Calculated properties

We ran r2SCAN+rVV10 on Mo1 O10 Ti1 V2 (P2_1) and found that its formation energy is -2.6 eV/atom.

We ran PET-MAD, by classical dynamics on Ag2 Ca3 Ga9 (Immm) (temperature: 1200) and found that its mean CLTE, 300 K to 1200 K (MD, universal potential) is 33.1 ×10⁻⁶ K⁻¹.

We ran r2SCAN+rVV10 on the (11-23) Mg10 Sb2 Te7 surface (R-3m) and found that its surface energy per unit area is 0.6 J/m².

We ran an estimate of Ce³⁺'s light (PBEsol ΔSCF and a learned potential's force constants) on Sr3SiO5 (P4/ncc) and found that its estimated Ce³⁺ Stokes shift is 0.28 eV and its est. emission FWHM per band (Ce³⁺ doublet, 300 K) is 217 meV.

We ran r2SCAN+rVV10 on Ag1 Cu1 Sn1 Te4 Zn1 (I-4) and found that its volumetric mass density is 6.00 g/cm3, its energy relative to competing phases is 25 meV/atom and its cohesive energy of the solid is 3.02 eV/atom.

We ran r2SCAN on ε-tantalum(III) nitride (P-62m) and found that its net magnetic moment μ is 0.0 Bohr magnetons per atom.

When zinc-blende ruthenium mononitride (spin-paired calculation) is calculated with r2SCANh, the cell volume per atom is 11 Å^3/atom.

We ran r2SCAN on O6 Te1 Zr2 (P2_1) and found that its low-frequency dielectric constant is 23.

When Al13 As1 P10 S3 (P3) is calculated with r2SCAN+rVV10, the bulk modulus K is 74 GPa.

We ran r2SCAN on Hf7 N8 Sr1 (Fm-3m) and found that its surface energy of the most stable facet and termination is 0.79 J/m².

When Cs1 S1 Se1 (P-1) is calculated with Slack's formula on r2SCAN+rVV10's elastic constants, the κ_lat at 300 K from Slack's equation is 0.1 W m-1 K-1.

When In1 Ir1 Mg1 Ni1 (F-43m) is calculated with PBEsol, the formation energy is -0.2 eV/atom.